{"formula": "ordered K₀.₄Li₀.₆I", "sg": "C2/m", "xc": "PBEsol", "static k value": 8}
{"formula": "SrAgSCl", "sg": "P4/nmm", "case": "-2.4% axial strain in the [001] direction", "xc": "r2SCAN+D3(BJ)-ATM", "static k value": 22}
{"formula": "zinc-blende BeSe", "sg": "F-43m", "xc": "PBEsol", "static k value": 8}
{"formula": "cesium hydride CsH", "sg": "R3m", "xc": "PBEsol", "static k value": 9}
{"formula": "rubidium platinum selenide Rb₂PtSe₂", "sg": "Immm", "xc": "r2SCAN", "static k value": 9}
{"formula": "LaLuTa2O8", "sg": "C2", "xc": "PBEsol", "static k value": 22}
{"formula": "MgCd₂STe₂", "sg": "P3m1", "xc": "N12", "remark": "doubtful", "static k value": 11}
{"formula": "intermetallic RbK₄AuBi₂", "sg": "R3̄m", "xc": "PBEsol", "remark": "doubtful", "static k value": 17}
{"formula": "rubidium nitride RbN₃", "sg": "I4/mcm", "case": "at the lattice parameters of KN₃", "xc": "PBEsol", "static k value": 5}
{"formula": "AgPF₆", "sg": "Fm3̄m", "xc": "PBEsol", "static k value": 4}
{"formula": "potassium lithium scandium bromide K₂LiScBr₆", "sg": "I4/m", "xc": "r2SCAN", "static k value": 13}
{"formula": "B-Ta₂O₅", "xc": "PBEsol", "static k value": 32, "observed": "Ta2O5 (phase not stated): static permittivity = 25 (bulk material)"}
{"formula": "scheelite-type HfSiO₄", "sg": "I4₁/a", "xc": "PBEsol", "static k value": 15, "observed": "HfSiO4 (I41/amd): static permittivity = 9.71 (powder, LCR meter at 1 MHz)"}
{"formula": "sodium cesium niobium oxide Na₂CsNbO₄", "sg": "I4̄2m", "xc": "PBEsol", "static k value": 7}
{"formula": "indium gallium aluminum phosphide InGaAl₄P₆", "sg": "P3m1", "case": "-1% equibiaxial strain in (0001)", "xc": "PBEsol", "static k value": 11}
{"formula": "Sc₂Si₂O₇", "sg": "P2₁/c", "case": "at the lattice parameters of Y₂Si₂O₇", "xc": "PBEsol", "static k value": 21}